AgCoCu<sub>2</sub> (R-3m) by EAM (force field) -> volume 13 Å³/atom
Cu<sub>5</sub>S<sub>2</sub>Se<sub>2</sub>Te (R3m) by PET-OMat-S (machine-learned potential) -> volume 20 Å³/atom
tetragonal PbTiO3 (P4mm), +1.6% biaxial strain in the (110) plane by GGA-PBEsol -> volume 13 Å³/atom [measured: unstrained PbTiO3 (P4mm): volume = 12.63 Å³/atom (diffraction)]
FePS3 (C2/m) by optB88-vdW (remark: not the ground state) -> volume 20 Å³/atom [measured: volume = 19.57 Å³/atom (diffraction)]
In<sub>2</sub>O<sub>3</sub> (C2/m), +1% biaxial strain in the (100) plane by GGA-PBEsol -> volume 13 Å³/atom [measured: unstrained In2O3 (R-3c): volume = 12.61 Å³/atom (diffraction)]
GeN<sub>4</sub>Si<sub>2</sub> (Imma), -0.8% biaxial strain in the (001) plane by GFN1-xTB (tight binding) -> volume 9 Å³/atom
Pb<sub>5</sub>STe<sub>4</sub> (I4/mmm) by GFN1-xTB (tight binding) -> volume 29 Å³/atom
alpha-Fe, -2.4% uniaxial strain along [001] by EAM (force field) -> volume 12 Å³/atom [measured: unstrained Fe (Im-3m): volume = 11.73 Å³/atom (diffraction)]
F<sub>3</sub>LiZn (Pnma) by GGA-PBEsol -> volume 10 Å³/atom
cubic BaMoO<sub>3</sub> by GGA-PBEsol -> volume 13 Å³/atom
InGaTe2 (P4/mmm) by SCAN -> volume 28 Å³/atom
Fe<sub>2</sub>MnPt (P-6m2) by r²SCAN (remark: doubtful) -> volume 14 Å³/atom
HfO<sub>4</sub>Zr (Pc), at 5 GPa by GGA-PBE -> volume 11 Å³/atom
GeMnPt (P6<sub>3</sub>/mmc), spins alternating (10-10) planes by GGA-PBE -> volume 15 Å³/atom
L10 GaTi (P4/mmm), -2.4% biaxial strain in the (001) plane by GGA-PBEsol -> volume 15 Å³/atom
AsCl<sub>4</sub>Cu (C2/m) by PBE+D3(BJ) -> volume 23 Å³/atom